{"compound": "Sr₂SnSbAs", "space_group": "P2₁/m, No. 11", "system": "for T = 300 K", "method": "r²SCAN+rVV10", "frequency at which the normalised accumulated lattice thermal conductivity for 100 nm crystallites reaches 50% [1/cm]": 42, "frequency at which the normalised accumulated lattice thermal conductivity for 100 nm crystallites reaches 90% [1/cm]": 89}
{"compound": "pyrochroite manganese(II) hydroxide", "method": "r²SCAN+U+rVV10", "minimum oxygen–hydrogen bond distance d_min [Å]": 0.96, "minimum manganese–oxygen bond distance d_min [Å]": 2.20}
{"compound": "Pd2Si", "space_group": "I4/mmm", "method": "r²SCAN", "unscreened plasma energy ħω_pl [eV]": 7.1, "root mean square electron velocity on the Fermi surface [×10⁶ m/s]": 0.96, "ħω_ln [meV]": 15, "ħω̄_2 [meV]": 22, "Eliashberg function moment 2∫ω α²F(ω) dω [meV²]": 130, "phonon energy ħω where cumulative λ(ω) reaches λ/2 [meV]": 13, "expt.": "Pd2Si (P-62m): plasma energy 2.8 eV (Drude fit to optical constants)"}
{"compound": "BaCaSn", "space_group": "Pnma, No. 62", "method": "r²SCAN", "linear strain along a (%) per 1% increase in volume": 0.34, "relative change in lattice constant b (%) for a volume expansion of 1%": 0.27, "percentage change in lattice constant c for a volume change of 1%": 0.38}
{"compound": "Bi₄SiTe₇", "space_group": "P3̄m1, No. 164", "method": "r²SCAN+rVV10", "minimum silicon–tellurium bond distance d_min [Å]": 2.95, "minimum bismuth–tellurium bond distance d_min [Å]": 3.05}
{"compound": "SrTa2O6", "space_group": "Pnma", "system": "at 300 K", "method": "r²SCAN", "third-order force as a percentage of the second-order force for classical thermal displacements": 14, "4ph percentage of the scattering rate of heat-carrying modes": 5, "percentage contribution of tunneling to thermal conductivity": 11}
{"compound": "Ga₂ZrF₆", "space_group": "C2/m, No. 12", "method": "r²SCAN+rVV10", "remark": "has imaginary modes; without LO-TO splitting", "highest-frequency Γ mode without LO–TO splitting [1/cm]": 597}
{"compound": "BaAsSe₂", "space_group": "C2, No. 5", "system": "conduction electrons", "method": "HSE06 + SOC", "thermopower at 900 K for a doping level of 1e+18 cm⁻³ [μV/K]": -614, "thermopower at 900 K for a doping level of 1e+19 cm⁻³ [μV/K]": -416, "thermopower at 900 K for a doping level of 1e+20 cm⁻³ [μV/K]": -227, "thermopower at 900 K for a doping level of 1e+21 cm⁻³ [μV/K]": -80}